Crystal  Space group  System  Functional  Result  experiment
C49 HfSi2  Cmcm, orthorhombic  -  r²SCAN  cell volume per atom 16.2 Å^3/atom  volume = 16.23 Å³/atom (diffraction)
ScCuCaSrO3S  P4/nmm, tetragonal  -  r²SCAN  E_f -2.71 eV per atom  -
NiIrGa2  Fm-3m  -  r²SCAN  E_f -0.36 eV per atom  -
ordered Cd0.2Zn0.8S  I-4, tetragonal  -  r2SCAN+rVV10  cell volume per atom 20.4 Å^3/atom  -
ordered AlSb0.2As0.8  I-4, tetragonal  neutral Al-site vacancy, Al-rich growth conditions  r2SCAN+rVV10  defect formation enthalpy ΔHf 4.11 eV  -
Na2BiSbSe4  Imma  -  r2SCAN+rVV10  shear modulus μ 26 GPa; tensile modulus 66 GPa  -
Be3ScN3  P63/mmc  -  r²SCAN  D_calc 3.32 g/cm3; formation energy ΔEcp relative to the most competing phases 81 meV atom⁻¹; cohesive energy per atom 5.65 eV per atom  -
NaSc7Hf2N10  R3m  -  LDA  cell volume per atom 11.3 Å^3/atom  -